Task: estimate the DFT (PBEsol) result for W2Si3C5 (space group R3m).
Answer: lattice parameter a 3.097 Å, lattice constant c 40.62 Å, density ρ 7.559 g/cc, nearest-neighbor distance averaged over all atoms 1.925 Å, minimum first-shell coordination distance d_min of C 1.885 Å and first-shell C bond distance (max.) 2.100 Å

Task: estimate the DFT (PBEsol) result for Ta3Al3C5 (space group P63/mmc) (at 20 GPa).
Answer: lattice parameter a 3.173 Å, lattice constant c 25.88 Å, density ρ 10.06 g/cc, nearest-neighbor distance averaged over all atoms 2.037 Å, minimum first-shell coordination distance d_min of C 1.832 Å and first-shell C bond distance (max.) 2.204 Å

Task: estimate the DFT (PBEsol) result for RhCo2 (space group P-3m1) (+2% biaxial strain in the (0001) plane).
Answer: lattice parameter a 2.621 Å, lattice constant c 12.06 Å, density ρ 10.22 g/cc, nearest-neighbor distance averaged over all atoms 2.462 Å, minimum first-shell coordination distance d_min of Co 2.417 Å and first-shell Co bond distance (max.) 2.621 Å

Q: What does r2SCAN meta-GGA give for CdSnO2 (space group P4/nmm) (at 1.5 GPa)?
A: The lattice parameter a is 4.090 Å, the lattice constant c is 9.268 Å, the density ρ is 5.638 g/cc, the nearest-neighbor distance averaged over all atoms is 2.231 Å, the minimum first-shell coordination distance d_min of Sn is 2.285 Å and the first-shell Sn bond distance (max.) is 2.285 Å.

Task: estimate the r2SCAN meta-GGA result for Ca3Ag3AsP2 (space group P-62m) (P-62m order with 67% unlike pairs).
Answer: lattice parameter a 7.090 Å, lattice constant c 4.217 Å, density ρ 5.252 g/cc and nearest-neighbor distance averaged over all atoms 2.776 Å

Q: What does DFT (PBE) give for SnGeSi (space group Cm) (+2.4% biaxial strain in the (100) plane)?
A: The lattice parameter a is 15.48 Å, the length of lattice vector b is 4.266 Å, the lattice constant c is 10.32 Å, the density ρ is 4.462 g/cc, the nearest-neighbor distance averaged over all atoms is 2.540 Å and the minimum first-shell coordination distance d_min of Sn is 2.601 Å.

Q: What does DFT (PBE) give for Dy2Co3Ga7Ge2 (space group Cmcm)?
A: The lattice parameter a is 12.82 Å, the length of lattice vector b is 7.484 Å and the lattice constant c is 9.283 Å.

Q: What does DFT (PBEsol) give for ordered GeS0.4Se0.6 (space group Immm) (at 0.5 GPa)?
A: The lattice parameter a is 3.856 Å, the length of lattice vector b is 5.463 Å, the lattice constant c is 19.29 Å, the density ρ is 5.429 g/cc and the nearest-neighbor distance averaged over all atoms is 2.705 Å.

Task: estimate the DFT (PBE) result for ScCd2SbO6 (space group Fm-3m).
Answer: lattice parameter a 8.044 Å, density ρ 6.221 g/cc and nearest-neighbor distance averaged over all atoms 2.152 Å

Q: What does PBE+U give for Li3RuCo2O6 (space group C2/m)?
A: The lattice parameter a is 5.206 Å, the length of lattice vector b is 8.998 Å, the lattice constant c is 5.129 Å and the conventional unit cell angle β is 110.0 °.

Q: What does DFT (PBE) give for KZnP (space group P63/mmc) (+2% biaxial strain in the (0001) plane)?
A: The lattice parameter a is 4.176 Å, the lattice constant c is 10.15 Å, the density ρ is 2.935 g/cc, the nearest-neighbor distance averaged over all atoms is 2.774 Å, the minimum first-shell coordination distance d_min of K is 3.500 Å and the first-shell K bond distance (max.) is 3.500 Å.
Experimentally, unstrained KZnP (P63/mmc) has a = 4.09, c = 10.14 Å (diffraction).

Task: estimate the DFT (PBE) result for SrNi5In (space group Pnma).
Answer: lattice parameter a 8.269 Å, length of lattice vector b 4.930 Å and lattice constant c 10.44 Å

Task: estimate the DFT (PBE) result for CaPbTi2O5S (space group Amm2).
Answer: lattice parameter a 3.634 Å, length of lattice vector b 8.673 Å, lattice constant c 9.611 Å, density ρ 4.989 g/cc, nearest-neighbor distance averaged over all atoms 2.030 Å and minimum first-shell coordination distance d_min of Ti 1.742 Å

Q: What does DFT (PBE) give for Y3GaAs4 (space group P3m1) (at 8 GPa)?
A: The lattice parameter a is 4.644 Å, the lattice constant c is 11.19 Å, the density ρ is 5.057 g/cc and the nearest-neighbor distance averaged over all atoms is 2.675 Å.

Task: estimate the DFT (PBEsol) result for HfCo6Ge6 (space group P6/mmm).
Answer: lattice parameter a 4.988 Å, lattice constant c 7.705 Å, density ρ 9.682 g/cc and nearest-neighbor distance averaged over all atoms 2.429 Å

Task: estimate the DFT (PBE) result for Fe4N (space group P-43m).
Answer: lattice parameter a 3.851 Å, density ρ 6.900 g/cc and nearest-neighbor distance averaged over all atoms 1.793 Å
Experimentally, Fe4N (P-43m) has a = 3.797 Å. Experimentally, Fe4N (E2_1 cubic, Pm-3m) has a density of 7212 kg/m³.

Task: estimate the DFT (PBE) result for DyCo2Ni (space group R-3m).
Answer: lattice parameter a 4.899 Å and lattice constant c 24.83 Å

Task: estimate the rev-vdW-DF2 result for TaWTe4 (space group P-6m2).
Answer: lattice parameter a 3.618 Å, lattice constant c 14.01 Å, density ρ 9.154 g/cc and nearest-neighbor distance averaged over all atoms 2.771 Å

Task: estimate the DFT (PBEsol) result for Cu4MgGa (space group P-6m2) (at 10 GPa).
Answer: lattice parameter a 4.099 Å, lattice constant c 4.992 Å, density ρ 7.960 g/cc, nearest-neighbor distance averaged over all atoms 2.403 Å and average of the 11 shortest interatomic distances from the Ga site 2.556 Å

Task: estimate the DFT (PBEsol) result for Bi-IV (space group Cmce).
Answer: lattice parameter a 11.34 Å, length of lattice vector b 6.663 Å, lattice constant c 6.533 Å, density ρ 11.24 g/cc, nearest-neighbor distance averaged over all atoms 3.292 Å and minimum first-shell coordination distance d_min of Bi 3.251 Å
In the lab, Bi (Cmce) shows a = 4.53, c = 4.87 Å (film, 1 layer, 295 K, STM, on the paper's own axes). In the lab, Bi (α, R-3m) shows a density of 9790 kg/m³, or 9.79 g/cm³ (293 K).

Q: What does DFT (PBEsol) give for CoSe (space group P63/mmc) (at 8 GPa)?
A: The lattice parameter a is 3.496 Å, the lattice constant c is 5.030 Å, the density ρ is 8.603 g/cc, the nearest-neighbor distance averaged over all atoms is 2.378 Å, the minimum first-shell coordination distance d_min of Se is 2.378 Å and the first-shell Se bond distance (max.) is 2.378 Å.
Experimentally, CoSe (B8, P63/mmc) at ambient pressure has a density of 7.647 g/cm³. Experimentally, CoSe (freboldite, P63/mmc) at ambient pressure has a = 3.61, c = 5.28 Å.

Q: What does DFT (PBEsol) give for TiCoNiAl (space group P4mm)?
A: The lattice parameter a is 2.921 Å, the lattice constant c is 5.751 Å, the density ρ is 6.515 g/cc and the nearest-neighbor distance averaged over all atoms is 2.488 Å.

Q: What does DFT (PBE) give for V4MnSb2 (space group I4/mcm)?
A: The lattice parameter a is 10.06 Å and the lattice constant c is 4.566 Å.

Q: What does r2SCAN meta-GGA give for TiHf2NbC4 (space group C2/m) (-0.8% biaxial strain in the (100) plane)?
A: The lattice parameter a is 10.66 Å, the length of lattice vector b is 3.174 Å, the lattice constant c is 5.494 Å, the density ρ is 9.901 g/cc, the nearest-neighbor distance averaged over all atoms is 2.231 Å and the minimum first-shell coordination distance d_min of Hf is 2.267 Å.

Task: estimate the DFT (PBE) result for ordered Zr0.5Ti0.5Si2 (space group Amm2).
Answer: lattice parameter a 3.627 Å, length of lattice vector b 3.622 Å, lattice constant c 14.25 Å, density ρ 4.460 g/cc and nearest-neighbor distance averaged over all atoms 2.544 Å

Task: estimate the r2SCAN meta-GGA result for ordered Ta0.25Nb0.75Si0.75Ge0.25 (space group Pm).
Answer: lattice parameter a 5.038 Å, length of lattice vector b 3.388 Å, lattice constant c 7.639 Å, density ρ 7.852 g/cc, nearest-neighbor distance averaged over all atoms 2.585 Å and conventional unit cell angle β 90.04 °

Q: What does DFT (PBE) give for InSc3O6 (space group Cm)?
A: The lattice parameter a is 12.00 Å, the length of lattice vector b is 3.207 Å, the lattice constant c is 6.842 Å, the density ρ is 4.550 g/cc, the nearest-neighbor distance averaged over all atoms is 2.055 Å and the conventional unit cell angle β is 106.5 °.

Task: estimate the DFT (PBEsol) result for ZrTa4C5 (space group R-3m).
Answer: lattice parameter a 3.167 Å, lattice constant c 38.83 Å, density ρ 12.92 g/cc, nearest-neighbor distance averaged over all atoms 2.229 Å, minimum first-shell coordination distance d_min of C 2.217 Å and first-shell C bond distance (max.) 2.303 Å

Q: What does DFT (PBE) give for TlCoSb (space group Pna21)?
A: The lattice parameter a is 6.364 Å, the length of lattice vector b is 13.24 Å and the lattice constant c is 6.218 Å.

Task: estimate the r2SCAN meta-GGA result for Li6CSe (space group P-6m2) (at 6 GPa).
Answer: lattice parameter a 3.919 Å, lattice constant c 7.001 Å, density ρ 2.365 g/cc, nearest-neighbor distance averaged over all atoms 2.106 Å, minimum first-shell coordination distance d_min of C 2.017 Å and first-shell C bond distance (max.) 2.017 Å

Q: What does PBE+D3(BJ) give for ordered In0.75Ga0.25Te0.5Se0.5 (space group P3m1) (+1% uniaxial strain along [1-100])?
A: The lattice parameter a is 4.132 Å, the lattice constant c is 16.85 Å, the density ρ is 5.547 g/cc, the nearest-neighbor distance averaged over all atoms is 2.678 Å, the minimum first-shell coordination distance d_min of Ga is 2.607 Å and the first-shell Ga bond distance (max.) is 2.699 Å.

Task: estimate the r2SCAN+D3(BJ) result for ordered MoS0.5Se1.5 (space group P-3m1) (-0.75% biaxial strain in the (0001) plane).
Answer: lattice parameter a 3.241 Å, lattice constant c 25.77 Å, density ρ 6.528 g/cc, nearest-neighbor distance averaged over all atoms 2.480 Å, minimum first-shell coordination distance d_min of Mo 2.410 Å and first-shell Mo bond distance (max.) 2.521 Å